Simulation summary

AcAgTeO$_{6}$ (P312)
functional: SevenNet-l3i5 (machine-learned potential)
elastic stiffness c44: 47.08 GPa
ν$_{H}$: 0.369
polycrystalline longitudinal sound velocity: 4.622 km/s
polycrystalline transverse sound velocity: 2.106 km/s
Debye temperature (elastic): 285.1 K

CdBe$_{4}$S$_{3}$Te$_{2}$ (Imm2)
functional: TPSSh
theoretical E$_{g}$^dir: 2.022 eV

Ga3AlSe2S2 (P3m1), +2.4% uniaxial strain along [1-100], other dimensions held
functional: r2SCAN+D3(BJ)
m$_{h}$* (harmonic average over directions): 0.460 m₀
strain energy per atom: 4.232 meV atom⁻¹
applied uniaxial stress (σ > 0 for tension): 2.579 GPa

IrPtCo$_{3}$Al$_{5}$ (P4mm)
functional: MACE-MPA-0 (machine-learned potential)
elastic stiffness c44: 110.3 GPa
ν$_{H}$: 0.312
polycrystalline longitudinal sound velocity: 5.926 km/s
polycrystalline transverse sound velocity: 3.096 km/s
Debye temperature (elastic): 442.8 K

NaBeAs (P4/nmm)
functional: MS2
theoretical band-gap energy: 1.6 eV

TaNb$_{2}$CN$_{2}$ (P-3m1)
functional: TPSS
D(E) averaged from about 0.2 eV below to about 0.2 eV above E$_{F}$: 0.428 states/eV per atom

anti-ThCr2Si2-type La$_{2}$BiO$_{2}$
functional: DFT-PBEsol
D(E) averaged from about 0.2 eV below to about 0.2 eV above E$_{F}$: 0.157 states/eV per atom

Rb2Au6SnGe (R3m)
functional: DFT-HSE06
theoretical E$_{g}$^dir: 0.300 eV

Al$_{5}$N$_{2}$P$_{2}$Sb (I-4m2)
functional: PET-OMat-S (machine-learned potential)
formation enthalpy: -0.5 eV per atom

Ta$_{8}$NiC$_{4}$S$_{8}$ (R-3m), -0.5% biaxial strain in the (0001) plane
functional: DFT-PBEsol
(0001) out-of-plane strain: 0.395 %

Ba2AuCuAs2 (P-6m2)
functional: PET-OMat-S (machine-learned potential)
bulk modulus B: 52 GPa

VNiGa (P6$_{3}$/mmc)
functional: DFT (LDA)
cell volume per atom: 12 Å^3/atom

Cu$_{2}$AuInTiSe$_{4}$ (P-42m)
functional: PET-OMat-S (machine-learned potential)
softest optical mode frequency at q = 0 (negative if unstable): 29.14 cm-1

C$_{20}$H$_{12}$N$_{4}$S$_{4}$ (C2/c), at 1 GPa
functional: rVV10
softest optical mode frequency at q = 0 (negative if unstable): 31.35 cm-1

Li$_{3}$WO$_{3}$H$_{3}$ (R3)
functional: DFT-PBEsol
theoretical E$_{g}$^dir: 3.464 eV

Cs2NaNbOF5 (I4mm), +1% uniaxial strain along [110]
functional: DFT-r2SCAN
cell volume per atom: 17 Å^3/atom

aluminum(II) oxide (P4$_{1}$2$_{1}$2)
functional: DFT-r2SCAN
elastic stiffness c13: 81.60 GPa
elastic stiffness c33: 223.1 GPa
elastic stiffness c44: 51.44 GPa
ν$_{H}$: 0.324

C$_{2}$CdN$_{2}$Se$_{2}$ (P2$_{1}$/c)
functional: HSE06+D3(BJ)
theoretical band-gap energy: 3.7 eV

LiNbO3-type lithium metatantalate
functional: DFT (LDA)
theoretical band-gap energy: 3.7 eV
lab value: band gap = 4.53 eV (powder, diffuse reflectance)

Ba$_{3}$Hf$_{2}$O$_{7}$ (I4/mmm)
functional: DFT-PBEsol
formation enthalpy: -3.4 eV per atom

Zr$_{4}$TlCdC$_{2}$ (P-6m2)
functional: PET-MAD-S 1.6 (machine-learned potential)
formation enthalpy: -0.7 eV per atom

MoGeO$_{2}$ (P3m1), on the lattice of MoSnO2
functional: PBEsol+DMFT
theoretical band-gap energy: 0.0 eV

ZnAs$_{2}$F$_{12}$ (P-1), at 4.5 GPa
functional: r2SCAN+D3(BJ)
longest F bond length in the first coordination shell: 2.010 Å
ΔV/V: -9.672 %

BaPbNCl (Pmm2)
functional: r2SCAN+rVV10
theoretical band-gap energy: 0.0 eV